First-principles data

Within DFT-PBE, LiAlO2 [R3m] (at 4.5 GPa) is found to have a volume per atom of 8.8 Å³ per atom. Measurements on LiAlO2 (P41212) at ambient pressure find a volume of 10.43 Å³/atom (345 K, diffraction).

Within MACE-MPA-0 (machine-learned potential), Mo1 Ru1 Ta1 W1 [#216] (+2% (001) biaxial strain) is found to have a volume per atom of 16.2 Å³ per atom.

WC-type niobium nitride was studied in DFT-PBEsol, where its volume per atom equals 10.6 Å³ per atom. As measured, it has a volume of 10.44 Å³/atom (diffraction).

PtAuSn8 [C222] (-1.2% biaxial strain in the (010) plane) was studied in DFT-PBE, where its volume per atom equals 25.4 Å³ per atom.